{"formula": "Mg₂Ni₃P", "sg": "No. 194", "xc": "PBEsol+DMFT", "largest paramagnetic-state d-shell local moment at long times [μ_B]": 0.069, "maximum instantaneous local moment of a d shell [μ_B]": 0.951, "m*/m_band": 1.295}
{"formula": "In₈P₅As₂Sb", "sg": "No. 38", "case": "substitutional Se impurity at the As site (Se_As) (site 2 of 2), x_Se = 16.7%", "xc": "DFT (r2SCAN)", "calculated maximum bandgap in the neighbourhood of the Fermi energy [eV]": 0.358, "calculated energy of the lowest unoccupied state relative to the highest occupied state [eV]": 0.000}
{"formula": "LiCNS(010) surface", "sg": "No. 62", "case": "3.6-Å-thick slab", "xc": "PBEsol+D3(BJ)", "ionisation energy [eV]": 6.27}
{"formula": "WSSe", "sg": "Pnnm", "case": "sheet, 2 layers", "xc": "sX-LDA", "calculated band gap Eg [eV]": 1.64, "lab value": "WSSe (P3m1): optical gap = 1.9 eV (film, 1 layer, 0 K, photoluminescence)"}
{"formula": "AgVF₆", "sg": "No. 12", "case": "neutral vanadium vacancy (Vac_V), simulation box of 32 atoms", "xc": "mBEEF", "total magnetization of the cell [μ_B]": 3, "maximum local spin moment [μ_B]": 0.523}
{"formula": "Pd₂AuGa₂(100) surface", "sg": "No. 127", "case": "10.7-Å-thick slab", "xc": "DFT-PBEsol", "remark": "doubtful", "density of states within about 0.2 eV of the Fermi energy [states/eV per atom]": 0.474}
{"formula": "K2NaNbO4", "sg": "I-4", "case": "(100) surface, 8.6 Å film", "xc": "BEEF-vdW", "calculated smallest direct gap [eV]": 3.007}
{"formula": "MoVSe₂Te₂", "sg": "No. 6", "case": "free-standing 2D crystal, 2 layers thick", "xc": "v2-sregTM", "remark": "doubtful", "E_vac − EF [eV]": 5.25}
{"formula": "Zr₂Co", "sg": "No. 140", "xc": "DFT (r2SCAN)", "lattice parameter a [Å]": 6.295, "lattice constant c [Å]": 5.566, "lab value": "a = 6.36, c = 5.509 Å (polycrystal, powder XRD)"}
{"formula": "La₄Cu₄O₄SSe₃", "sg": "No. 99", "xc": "HISS", "calculated maximum bandgap in the neighbourhood of the Fermi energy [eV]": 3.287, "calculated energy of the lowest unoccupied state relative to the highest occupied state [eV]": 3.287}
{"formula": "SrPtGa₆", "sg": "No. 123", "case": "neutral Ga vacancy (V_Ga) (9-fold site), simulation box of 32 atoms", "xc": "hybrid DFT (HSE06)", "density of states within about 0.4 eV of the Fermi energy [states/eV per atom]": 0.279}
{"formula": "Sc₄HfTiO₁₀", "sg": "No. 38", "xc": "DFT (r2SCAN)", "density [g/cm³]": 4.520, "average nearest-neighbor distance [Å]": 2.006, "lattice parameter a [Å]": 10.28, "cell parameter along the b axis [Å]": 3.909, "lattice constant c [Å]": 10.35, "average distance from Ti to its 6 nearest neighbors [Å]": 1.997}
{"formula": "ZrRhAg₂(100) surface", "sg": "No. 139", "case": "7.6-Å-thick slab", "xc": "HSEsol", "remark": "doubtful: it includes the strain energy of another functional's geometry", "surface energy per unit area [J/m²]": 1.88}
{"formula": "TiMn₂Sb(110) surface", "sg": "No. 225", "case": "8.5-Å-thick slab", "xc": "DFT (r2SCAN)", "remark": "doubtful", "E_vac − EF [eV]": 4.27}
{"formula": "Pb4SSe3", "sg": "P21/m", "case": "(001) surface, 12.1 Å film", "xc": "WC", "E_vac − E_CBM [eV]": 3.43}
{"formula": "Ni2VP3", "sg": "Pmc21", "case": "(010) surface, 8.6 Å film", "xc": "DFT (r2SCAN)", "E_vac − EF [eV]": 4.88}
{"formula": "Sr₂Zn₄SnSi₃", "sg": "No. 115", "xc": "PET-OMAD-S (machine-learned potential)", "volume per atom [Å^3/atom]": 19.8}
{"formula": "ZnInGeAs3", "sg": "Cm", "case": "(010) surface, 6.1 Å film", "xc": "SOGGA", "calculated smallest direct gap [eV]": 0.321}
{"formula": "BaPdP", "sg": "I41md", "case": "(100) surface, 8.7 Å film", "xc": "r2SCAN+SOC", "density of states within about 0.2 eV of the Fermi energy [states/eV per atom]": 0.692}
{"formula": "InAl₃P₄", "sg": "No. 7", "xc": "HSE12", "calculated maximum bandgap in the neighbourhood of the Fermi energy [eV]": 2.829, "calculated energy of the lowest unoccupied state relative to the highest occupied state [eV]": 2.829}
{"formula": "Pd₂SnSe₃(0001) surface", "sg": "No. 164", "case": "15.0-Å-thick slab", "xc": "HISS", "E_vac − EF [eV]": 4.72}
{"formula": "RhPt₈Al₂", "sg": "No. 12", "xc": "PET-OMAD-S (machine-learned potential)", "volume per atom [Å^3/atom]": 14.6}
{"formula": "ScHfIr₂", "sg": "No. 139", "xc": "DFT-PBEsol", "softest optical mode frequency at q = 0 (negative if unstable) [cm-1]": 115.9}
{"formula": "HfTiMoCu", "sg": "P4mm", "case": "neutral Hf vacancy, 32-atom cell", "xc": "DFT (r2SCAN)", "remark": "doubtful: a label or description may not fit the structure that was computed", "average outward displacement of the defect's nearest neighbors [Å]": -0.015}
{"formula": "NiBiTe", "sg": "P3m1", "case": "(11-20) surface, 16.0 Å film", "xc": "r2SCAN+rVV10", "E_vac − EF [eV]": 4.68}
{"formula": "InGaAs2", "case": "(110) film, about 8 Å thick", "xc": "HISS+SOC", "calculated smallest direct gap [eV]": 1.976}
{"formula": "CuSnBi", "sg": "No. 216", "case": "substitutional Sb impurity at the Sn site (Sb_Sn), site fraction 1/8", "xc": "r2SCAN+SOC", "energy of substitution [eV]": 0.19}
{"formula": "bcc V", "case": "substitutional Sn impurity (Sn_V), site fraction 1/32", "xc": "hybrid DFT (HSE06)", "remark": "doubtful: it includes the strain energy of another functional's geometry", "energy of substitution [eV]": -1.04}
{"formula": "NbSe2", "sg": "P63/mmc", "case": "Bi substituting for Nb (site 2 of 2), 1 in 12", "xc": "r2SCAN+SOC", "density of states within about 0.4 eV of the Fermi energy [states/eV per atom]": 0.552}
{"formula": "RhCo₃Ni₂(112̄0) surface", "sg": "No. 156", "case": "6.3-Å-thick slab", "xc": "DFT-PBEsol", "density of states within about 0.2 eV of the Fermi energy [states/eV per atom]": 1.418, "spin polarisation near the Fermi level [%]": -54.99, "maximum local spin moment [μ_B]": 1.979}
{"formula": "CdZn₄S₂Te₃", "sg": "No. 8", "xc": "HISS", "calculated smallest direct gap [eV]": 2.220}
{"formula": "BaSr3Zn2", "sg": "P4mm", "case": "(110) surface, 11.1 Å film", "xc": "r2SCAN+SOC", "remark": "doubtful", "density of states within about 0.2 eV of the Fermi energy [states/eV per atom]": 1.042}